With r2SCAN meta-GGA, we obtain for Lu$_{2}$Zn$_{2}$O$_{5}$ [Pnnm, orthorhombic] a calculated band gap of 2.68 eV. Calculations on Ga$_{2}$V$_{2}$S$_{5}$ [R3m, rhombohedral] with r2SCAN meta-GGA yield a calculated band gap of 0.70 eV. Calculations on Ag$_{2}$HfSiO$_{5}$ [P2$_{1}$/c, monoclinic] with r2SCAN meta-GGA yield a calculated band gap of 1.31 eV. Calculations on VOF [Pna2$_{1}$, orthorhombic] with r2SCAN+U yield a calculated band gap of 0.43 eV. With HSE06 hybrid DFT, we obtain for CaY$_{2}$Te$_{4}$ [Fd$\bar{3}$m, cubic] a calculated band gap of 2.32 eV. Calculations on BaS$_{3}$ [P4bm, tetragonal] with HSEsol yield a calculated band gap of 2.28 eV. Measurements on BaS3 (P-421m) find a band gap of 2.51 eV (nanostructure, diffuse reflectance). With r2SCAN+U, we obtain for CoO$_{2}$ [Ia$\bar{3}$, cubic] a calculated band gap of 1.66 eV. With DD-r2SCANH, we obtain for Al$_{2}$O$_{3}$ [Pbcn, orthorhombic] a calculated band gap of 9.45 eV. Experimentally, Al2O3 (phase not stated) has a band gap of 8.85 eV (perpendicular orientation). With r2SCAN meta-GGA, we obtain for SrV$_{2}$O$_{4}$Se$_{2}$ [P1, triclinic] a calculated band gap of 0.31 eV. With r2SCAN meta-GGA, we obtain for Y$_{2}$FeC [C2/m, monoclinic] a calculated band gap of 0.00 eV. With HSE06 hybrid DFT, we obtain for Mg$_{2}$SiO$_{4}$ [Pbam, orthorhombic] a calculated band gap of 6.53 eV. As measured, Mg2SiO4 (forsterite, Pnma) has a band gap of 8.7 eV (300 K, normal-incidence specular reflectance). With HSE06 hybrid DFT, we obtain for NaSr$_{6}$BiPo$_{6}$Te$_{2}$ [Fm$\bar{3}$m, cubic] a calculated band gap of 1.62 eV. With HSE06 hybrid DFT, we obtain for InPaO4 [P2/c] a calculated band gap of 4.65 eV. Calculations on Cs$_{6}$CdGe$_{8}$ [Fmm2, orthorhombic] with HSE06 hybrid DFT yield a calculated band gap of 1.64 eV. Calculations on Sr7Al2Ti4V2As2O17 [I4/mmm] with r2SCAN meta-GGA yield a calculated band gap of 0.36 eV. Calculations on Rb$_{3}$PbO [R$\bar{3}$m, rhombohedral] with HSE06 with spin-orbit coupling yield a calculated band gap of 0.46 eV. Calculations on Sc$_{2}$ZrSiP$_{2}$S$_{12}$ [P$\bar{1}$, triclinic] with r2SCAN+rVV10 yield a calculated band gap of 2.16 eV. With HSE06 hybrid DFT, we obtain for Cs$_{2}$Mn$_{3}$S$_{4}$ [Ibam, orthorhombic] a calculated band gap of 3.57 eV. With HSE06 hybrid DFT, we obtain for Al$_{2}$VO$_{4}$ [R$\bar{3}$m, rhombohedral] a calculated band gap of 0.00 eV. With r2SCAN+rVV10, we obtain for Bi$_{2}$SbTe$_{5}$ [C2/m, monoclinic] a calculated band gap of 0.00 eV. Calculations on CdMn$_{3}$S$_{4}$ [P3m1, trigonal] with HSE06 hybrid DFT yield a calculated band gap of 3.13 eV. Calculations on AgSbO3 [Pn-3] with r2SCANh yield a calculated band gap of 1.72 eV. In the lab, AgSbO3 (phase not stated) shows a band gap of 2.4 eV. With DD-r2SCANH with spin-orbit coupling, we obtain for BeGeO$_{3}$ [R$\bar{3}$c, rhombohedral] a calculated band gap of 6.52 eV. Calculations on Na$_{2}$Ba$_{3}$Pd$_{4}$O$_{8}$ [Pm, monoclinic] with HSE06 hybrid DFT yield a calculated band gap of 3.13 eV.